Simulation summary

1. AuBC$_4$N$_4$ (space group P$\bar{4}$3m): PBEsol (remark: doubtful) direction-averaged hole mass m$_h$ (harmonic mean) 2.791 m₀
2. L12 ZrPt$_3$: vdW-DF2 E$_{form}$ -1.01 eV per atom; vs measured: ZrPt3 (P63/mmc): formation enthalpy = -552 kJ/mol (298 K)
3. W$_2$Se$_3$Te (space group P3m1), (0001)-plane biaxial strain: +3%, cell clamped out of plane: M06-SX calculated band gap E$_g$ 0.84 eV
4. Ca2Sn2SiP (space group P4mm): LAK near-Fermi-level density of states (DOS, window half-width ≈ 0.2 eV) 0.327 states/eV per atom
5. mercury boride Hg$_2$B (space group P$\bar{3}$m1): PBEsol (remark: without LO-TO splitting) highest phonon wavenumber at q = 0 (without LO–TO splitting) 515 cm-1
6. magnesium cadmium zinc sulfide MgCd$_2$Zn$_2$S$_5$ (space group Imm2): HSEsol (remark: without LO-TO splitting) highest phonon wavenumber at q = 0 (without LO–TO splitting) 396 cm-1
7. H$_3$SBr (space group R3m), +3% axial strain along [1$\bar{1}$00] at fixed cross-section: PBEsol+D4 calculated band gap E$_g$ 4.32 eV
8. Ca$_5$MgSSe$_5$ (space group Cm): PBEsol cell volume per atom 24.0 Å^3/atom
9. TlCdFBr$_2$ (space group P2$_1$/m), -0.5% (001) biaxial strain: HSE06 calculated direct gap E$_g$,dir 4.264 eV
10. mercury magnesium selenide HgMgSe$_2$ (space group Pmc2$_1$), +1.2% (001) biaxial strain: vdW-DF3-opt1 calculated direct gap E$_g$,dir 0.605 eV
11. calcium iridium copper silicide CaIrCuSi$_2$ (space group I$\bar{4}$m2): MACE-MPA-0 (machine-learned potential) E$_{form}$ -0.61 eV per atom
12. aluminum selenide Al$_2$Se$_3$ (space group P3m1): LDA+SOC calculated direct gap E$_g$,dir 1.764 eV; vs measured: Al2Se3 (wurtzite, P63mc): band gap = 3.1 eV (298 K)
13. sodium cesium niobium oxide Na$_2$CsNbO$_4$ (space group I$\bar{4}$2m), (001)-plane biaxial strain: -3%, cell clamped out of plane: r2SCAN+D3(BJ) lowest Γ-point phonon frequency excluding acoustic modes (imaginary reported as negative) 89.12 cm-1, average high-frequency dielectric constant 2.953, long-wavelength refractive index n$_∞$ averaged over polarisation directions 1.718, birefringence (n$_e$ − n$_o$) 0.017
14. CdSbP (space group C2), +1.5% uniaxial strain along [100]: MACE-MPA-0 (machine-learned potential) E$_{strained}$ − E$_{unstrained}$ 0.572 meV/atom, uniaxial stress (+ tensile, − compressive) 0.435 GPa
15. RuSn2 (space group I4/mcm): HISS cell volume per atom 19.0 Å^3/atom; vs measured: volume = 19.37 Å³/atom (diffraction)
16. sodium aluminum hydride NaAlH$_4$ (space group Cmcm): GAM (remark: without LO-TO splitting) highest phonon wavenumber at q = 0 (without LO–TO splitting) 1821 cm-1; vs measured: NaAlH4 (I41/a): highest zone-centre phonon = 1762 cm⁻¹ (Raman)
17. zirconium vanadium boride ZrV$_2$B$_6$ (space group P6/mmm): r2SCAN room-temperature resistivity 12.2 μΩ cm
18. Mg6Al2N (space group Fm-3m): PBEsol (remark: without LO-TO splitting) highest phonon wavenumber at q = 0 (without LO–TO splitting) 459 cm-1
19. SbGaSe$_2$Te (space group Cm): HSE06+D3(BJ) (remark: doubtful: it relaxed to a cell whose proportions differ from the given one's by over 8%) calculated direct gap E$_g$,dir 0.102 eV
20. Mg2V2O7 (space group C2/m): PBEsol cell volume per atom 12.0 Å^3/atom; vs measured: Mg2V2O7 (P-1): volume = 12.13 Å³/atom (diffraction)
21. SiGe (space group R-3m): r2SCAN (remark: without LO-TO splitting) highest phonon wavenumber at q = 0 (without LO–TO splitting) 489 cm-1; vs measured: Si0.5Ge0.5 (diamond-type random alloy, Fd-3m): highest zone-centre phonon = 490 cm⁻¹ (film, 300 K, Raman scattering)
22. As$_2$Se$_5$ (space group Fdd2): r2SCAN50 calculated direct gap E$_g$,dir 5.165 eV
23. Co5Al4Pb (space group P4/mmm): MACE-MPA-0 (machine-learned potential) (remark: doubtful: the cell is unstable against strain in DFT) elastic constant C$_{11}$ 252.7 GPa, elastic constant C$_{12}$ 107.3 GPa, elastic constant C$_{13}$ 89.96 GPa, elastic constant C$_{33}$ 184.9 GPa, elastic constant C$_{44}$ -109.5 GPa
24. wurtzite-stannite Cu$_2$CdSiS$_4$, uniaxial [010] strain of -0.75%: r2SCAN lattice parameter along the a axis 7.636 Å, unit cell dimension b 6.392 Å, c lattice constant 6.247 Å, density 4.312 g/cm^3, average distance from each atom to its closest neighbor 2.229 Å, shortest center-to-vertex distance in the Cu coordination polyhedron 2.290 Å; vs measured: Cu2CdSiS4 (Pmn21): a = 7.6, b = 6.48, c = 6.25 Å (diffraction, on the paper's own axes); unstrained Cu2CdSiS4 (orthorhombic, Pmn21): density = 4.27 g/cm³ (X-ray density)
25. Sc2HfPt3 (space group Immm): SevenNet-l3i5 (machine-learned potential) cell volume per atom 19.1 Å^3/atom
26. Mo4Se3 (space group R-3m): HSE06 calculated band gap E$_g$ 0.00 eV
27. zinc tantalum oxide ZnTa$_2$O$_6$ (space group C2/m): PBEsol (remark: doubtful) direction-averaged hole mass m$_h$ (harmonic mean) 1.872 m₀
28. BaPt2Zn2 (space group I4/mmm), at 2 GPa: r2SCAN lattice parameter along the a axis 4.326 Å, c lattice constant 10.93 Å, density 10.69 g/cm^3, average distance from each atom to its closest neighbor 2.722 Å, shortest center-to-vertex distance in the Pt coordination polyhedron 2.567 Å, largest Pt–ligand distance in the first coordination shell 2.701 Å
29. Pb3HgSTe3 (space group R3m): HSE06 density 8.350 g/cm^3, average distance from each atom to its closest neighbor 3.085 Å, lattice parameter along the a axis 4.442 Å, c lattice constant 43.19 Å, ⟨d$_{NN}$⟩ (Hg site, 6-fold coordination) 3.064 Å
30. potassium calcium bismuth iodide KCaBiI$_6$ (space group P312), +1.6% (0001) biaxial strain: DD-RSH-CAM calculated band gap E$_g$ 4.53 eV
31. Cs2P2SO5 (space group Imm2), -1% biaxial strain in the (001) plane: r2SCAN lattice parameter along the a axis 6.729 Å, unit cell dimension b 8.460 Å, c lattice constant 8.243 Å, density 3.113 g/cm^3, average distance from each atom to its closest neighbor 1.938 Å, shortest center-to-vertex distance in the S coordination polyhedron 2.137 Å
32. PrSF (space group P4/nmm): WC total magnetic moment per atom 0.67 μB per atom